We ran AM05 on cubic B4Sb3As (#215) and found that its formation energy is 0.3 eV/atom.
When rhombohedral In2CS (#160) is calculated with r²SCAN, the formation energy is 0.1 eV/atom.
When gamma-Nb4N3 (I4/mmm) is calculated with PBE (remark: doubtful: it includes the strain energy of another functional's geometry), the formation energy is -1.0 eV/atom.
Experiment gives NaCl (Fm-3m) a formation enthalpy of -411 kJ/mol (298 K, thermochemical table). We ran LDA on rock-salt NaCl and found that its formation energy is -2.1 eV/atom.
We ran SevenNet-l3i5 (machine-learned potential) on monoclinic ordered Ga0.5Al0.5P (#8) and found that its formation energy is -0.5 eV/atom.
When monoclinic scandium aluminate (#12) is calculated with SevenNet-l3i5 (machine-learned potential), the formation energy is -3.3 eV/atom.
When CaNiZnP2 (I-4m2) is calculated with PBE+rVV10L (remark: doubtful: it includes the strain energy of another functional's geometry), the formation energy is -0.6 eV/atom.
We ran PBE+D3(BJ) on monoclinic Hf2ZrS6 (#12) and found that its formation energy is -1.7 eV/atom.
We ran PBE on tetragonal HfZrSi2O8 (#119) and found that its formation energy is -3.2 eV/atom.
We ran PBE on TiRuO4 (Cmmm) and found that its formation energy is -1.9 eV/atom.
When triclinic Be4La2YScO10 (#1) is calculated with PBEsol, the formation energy is -3.2 eV/atom.
When monoclinic Ge3Sn2SiN8 (#6) is calculated with MACE-MPA-0 (machine-learned potential), the formation energy is -0.1 eV/atom.
We ran PBE on Ru2Rh (Cmcm) (remark: doubtful: it includes the strain energy of another functional's geometry) and found that its formation energy is 0.0 eV/atom.
We ran PBEsol on monoclinic SnSi3GeC3 (#8) and found that its formation energy is 0.4 eV/atom.
When orthorhombic ordered Ge0.25Sn0.75O2 (#47) is calculated with PW91 (remark: doubtful: it includes the strain energy of another functional's geometry), the formation energy is -1.6 eV/atom.
When rhombohedral MgCd3Pb2O8 (#166) is calculated with r²SCAN (remark: doubtful: it includes the strain energy of another functional's geometry), the formation energy is -1.4 eV/atom.
We ran PET-OMAD-S (machine-learned potential) on Ti2Mo2CN (I-4m2) and found that its formation energy is -0.7 eV/atom.
We ran PET-OMat-S (machine-learned potential) on tetragonal HfNi4As2 (#136) and found that its formation energy is -0.5 eV/atom.
We ran r²SCAN on monoclinic MgZn5S2Se3Te (#6) and found that its formation energy is -0.9 eV/atom.
When trigonal HfPtSe4 (#164) is calculated with rev-vdW-DF2, the formation energy is -0.9 eV/atom.
We ran PBE on cubic Ag8S3O (#216) and found that its formation energy is 0.0 eV/atom.
We ran r2SCAN+rVV10 on WMo3Te4SSe3 (Pm) and found that its formation energy is -0.5 eV/atom.
When rhombohedral AlGaO3 (#161) is calculated with r²SCAN, the formation energy is -2.7 eV/atom.
We ran r2SCAN+D3(BJ) on a sheet of Hf2ZrS4Te2 (C2/m) (1 layer) and found that its formation energy is -1.5 eV/atom.
When tetragonal BaSrHfZrO6 (#82) is calculated with MACE-MPA-0+D3(BJ) (machine-learned potential), the formation energy is -3.5 eV/atom.
We ran PBE on orthorhombic ordered Sc0.5In0.5N (#59) (remark: doubtful: it includes the strain energy of another functional's geometry) and found that its formation energy is -0.7 eV/atom.
We ran LDA on tetragonal HfZrTiGeO8 (#82) (remark: doubtful: it includes the strain energy of another functional's geometry) and found that its formation energy is -3.3 eV/atom.
When monoclinic Lu4Ag2LiCuS8 (#8) is calculated with RPBE, the formation energy is -1.4 eV/atom.
When hexagonal SrLa (#187) is calculated with PBEsol, the formation energy is 0.2 eV/atom.
We ran PBE on orthorhombic Ta4Mo2SiCN4 (#44) and found that its formation energy is -0.5 eV/atom.
We ran PET-OMAD-S (machine-learned potential) on monoclinic PdNb2S6 (#12) (remark: doubtful: it includes the strain energy of another functional's geometry) and found that its formation energy is -0.9 eV/atom.
In experiments on BiI (C2/m), the formation enthalpy is -13.33 kcal/mol, or -0.289 eV/atom (298 K). When β-bismuth monoiodide is calculated with PBE+D3+SOC (remark: doubtful: it includes the strain energy of another functional's geometry), the formation energy is -0.6 eV/atom.